{"compound": "Cl3Cs2IPb", "space_group": "I4mm, No. 107", "method": "TASK", "theoretical electronic band gap [eV]": 4.00}
{"compound": "NbZr2CN2", "space_group": "I4mm", "method": "HSE06", "theoretical electronic band gap [eV]": 0.00}
{"compound": "CdO4S", "space_group": "Cmcm, No. 63", "method": "HSE06", "theoretical electronic band gap [eV]": 5.04}
{"compound": "KPF6", "space_group": "Fm-3m", "method": "LDA", "theoretical electronic band gap [eV]": 7.37}
{"compound": "Fe2GaMoN", "space_group": "P4/mmm, No. 123", "method": "mBEEF", "theoretical electronic band gap [eV]": 0.00}
{"compound": "Bi2O2Se", "space_group": "I4/mmm, No. 139", "system": "-3% biaxial strain parallel to (110)", "method": "B1WC", "theoretical electronic band gap [eV]": 1.11}
{"compound": "MgTe3Zn2", "space_group": "P-4m2, No. 115", "method": "HSE06", "theoretical electronic band gap [eV]": 2.45}
{"compound": "As2Ga5P3", "space_group": "Cm, No. 8", "system": "at 2 GPa", "method": "DD-r²SCANH+SOC", "theoretical electronic band gap [eV]": 2.00, "observed": "GaAs0.4P0.6 (alloy, F-43m) at ambient pressure: band gap = 2.1 eV (300 K)"}
{"compound": "Ba4BiITe2", "space_group": "I4/mmm, No. 139", "method": "HSE06", "theoretical electronic band gap [eV]": 1.11}
{"compound": "Ge2MgO5", "space_group": "Cmcm, No. 63", "method": "LDA", "theoretical electronic band gap [eV]": 2.62}
{"compound": "Mg4GeSiO8", "space_group": "P3m1", "system": "on the lattice of Mg4SnSiO8", "method": "HSE06", "theoretical electronic band gap [eV]": 5.50}
{"compound": "Pt2Te", "space_group": "P63/mmc", "system": "+4.5% uniaxial strain along [1-100], other dimensions held", "method": "HSE06", "theoretical electronic band gap [eV]": 0.00}
{"compound": "Ba4ZnCd", "space_group": "P2/m", "method": "PBEsol", "theoretical electronic band gap [eV]": 0.00}
{"compound": "SrCuBi", "space_group": "P-6m2", "method": "WC", "theoretical electronic band gap [eV]": 0.00}
{"compound": "La2Ag4ZnIn3", "space_group": "Amm2", "system": "+2.25% shear strain between [100] and [010]", "method": "HSE12", "theoretical electronic band gap [eV]": 0.00}
{"compound": "Be2Cd3STe4", "space_group": "R3m", "method": "HSE06", "theoretical electronic band gap [eV]": 1.37}